Computed values

We ran rVV10 on 4H-SnS$_{2}$ (under +1.5% shear between [1-100] and [11-20]) and found that its calculated direct band gap is 1.203 eV. In experiments on unstrained SnS2 (P-3m1), the smallest direct gap is 2.88 eV (optical measurement).